Calculated properties

r2SCAN+rVV10 run on Ba3 N2 O1 Zn1 in No. 123 finished: density = 5.68 g/cm³, E_hull (compound itself excluded from the hull) = 9 meV atom⁻¹, cohesive energy Ec = 4.24 eV/atom
HSE06+D3 run on Mg1 S3 Zn2 in No. 36 finished: heat of formation = -1.17 eV/atom
hybrid DFT (HSE06) run on Cd1 Sn1 Te4 Tl2 in No. 121 finished: Nv*K* for holes (HSE06) = 1.4, HSE06 hole effective mass along the lightest direction = 0.36 m_e, largest principal hole effective mass (HSE06) = 1.86 m_e, minimum vertical separation between the two highest valence bands near the VBM (HSE06) = 0.44 eV, assured valence-band Fermi surface complexity factor Nv*K* from HSE06 = 1.4, assured HSE06 hole DOS effective mass = 0.61 m_e
r2SCAN+U run on B1 Fe2 O12 P3 in No. 176 finished: net magnetic moment μ = 0.00 Bohr magnetons per atom
r2SCAN+rVV10 run on Li4Hf3S8 in R-3m, (0001) surface finished: semilocal EA = 3.03 eV, VBM depth below vacuum (semi-local functional) = 4.61 eV
DFT (r2SCAN) run on Mg2SnGeN4 in Pmn21, (010) surface finished: ionization potential = 4.86 eV
DFT (r2SCAN) run on Au2 Ba2 In1 in No. 15 finished: net magnetic moment μ = 0.00 Bohr magnetons per atom
DFT (r2SCAN) run on β-Cu2V2O7 finished: atomic volume = 13.3 Å^3/atom [observed: volume = 13.30 Å³/atom (diffraction)]
r2SCAN+rVV10 run on Ag16Hg7FeSn8Se32 in Cm finished: density = 6.32 g/cm³, E_hull (compound itself excluded from the hull) = 19 meV atom⁻¹, cohesive energy Ec = 3.00 eV/atom
hybrid DFT (HSE06) run on wurtzite-stannite Cu2ZnGeS4 in Pmn21 finished: computed band-gap energy = 1.83 eV [observed: band gap = 2.2 eV (orthorhombic)]
hybrid DFT (HSE06) run on Gd2 O1 Se2 in No. 62 finished: computed Eg (direct) = 2.50 eV
r2SCAN+rVV10 run on Ba1 Cu1 Se3 Y1 in No. 63 finished: atomic volume = 25.5 Å^3/atom
DFT (r2SCAN) run on Hf2Zr2N3 in R-3m finished: heat of formation = -1.71 eV/atom
DFT (r2SCAN) run on Be1 Mg15 Nb32 O96 in No. 5 finished: heat of formation = -2.98 eV/atom
hybrid DFT (HSE06) run on Ca6 O8 Zr1 in No. 225 finished: computed Eg (direct) = 5.76 eV
DFT (r2SCAN) run on CaZnSiO4·H2O in No. 9 finished: modulus of rigidity (G) = 46 GPa, tensile modulus = 120 GPa